Computed values

Crystal & Space group & Case & Functional & Remark & Result & experimental value \\
\hline
Na2AgPbCl6 & #146 & Mg on the Na site (site 1 of 2), substituted fraction x = 1/8 & PBEsol & - & substitutional energy -1.62 eV & - \\
GdPtSi & - & (110) surface slab, about 7 Å thick, with gold in place of the outermost platinum & r2SCAN & - & total magnetic moment per atom 2.45 μ_B/atom & - \\
Ca3Co2O6 & R-3c & - & HISS & - & theoretical widest DOS gap near the Fermi level EF 3.225 eV; theoretical energy gap between occupied and unoccupied states 3.225 eV; maximum spin magnetic moment on a single atom 3.164 Bohr magnetons & ordered moment = 5.1 μB (rhombohedral, single crystal, for Co, single-crystal magnetization); Ca3Co2O6 (R-3c): band gap = 1.55 eV (film, 100 nm, optical absorption) \\
ordered LiMg0.25Zn0.25Cd0.5As & #121 & - & HSEsol & - & harmonic mean of the directional hole effective masses 0.189 mₑ; E_mix (ref. Li2MgCdAs2 and Li2ZnCdAs2, both P-4m2) 1.741 meV/atom & - \\
MgSc3N & #221 & neutral Mg-site vacancy, 35-atom simulation cell & r2SCAN & - & average outward displacement of the defect's nearest neighbors 0.022 Å; maximum host-atom displacement 0.026 Å & - \\
RbSnCl3 (010) surface & #38 & thickness t = 11.4 Å & HSE06 & doubtful: the cells may differ in a second way, such as a distortion that only some of them made, so their differences needn't come from the stated change & conduction band minimum below the vacuum level 2.72 eV & - \\
AgAl & P21/m & (001) surface, 6.6 Å film & r2SCAN+D3(BJ)-ATM+SOC & doubtful & average DOS within approximately ±0.2 eV of the Fermi level 0.234 states/eV per atom & - \\
Zn2VO4 & #74 & - & N12 & - & maximum spin magnetic moment on a single atom 0.965 Bohr magnetons & - \\
AsTe2 & - & (0001) surface slab, about 11 Å thick, with sulfur in place of the outermost tellurium & PBEsol & - & ⟨dNN⟩ 2.663 Å; separation of the outermost nuclei along the surface normal 7.024 Å; distance from a substituted site to the nearest host atom in the film 2.538 Å & - \\
CuAsSe & #62 & Ge on the As site, substituted fraction x = 1/8 & BLYP & - & average DOS within approximately ±0.4 eV of the Fermi level 0.191 states/eV per atom & - \\
TiO2(B) & - & - & r2SCAN+rVV10 & - & theoretical widest DOS gap near the Fermi level EF 3.255 eV; theoretical energy gap between occupied and unoccupied states 3.255 eV & band gap = 3.0 eV (TiO2 (B), n-type) \\
VNi5 (100) surface & #65 & thickness t = 3.5 Å & r2SCAN & - & surface energy 2.69 J/m2 & - \\
RuCuAl3 & #107 & - & PBEsol & - & a-axis lattice constant 3.127 Å; lattice parameter c 13.82 Å & - \\
ZnBi2O6 & P-31m & - & HSE06 & - & theoretical min. direct gap 1.492 eV & ZnBi2O6 (P42/mnm): band gap = 1.8 eV (approximate, n-type conductor) \\
CuSiO3 & #51 & Al on the Si site, doped with 25% aluminum & r2SCAN & not the ground state & total spin moment ms of the cell 3 Bohr magnetons; maximum spin magnetic moment on a single atom 0.547 Bohr magnetons & - \\
MoPt2 & #63 & neutral Mo-site vacancy, 36-atom simulation cell & PBEsol & - & average DOS within approximately ±0.4 eV of the Fermi level 0.662 states/eV per atom & - \\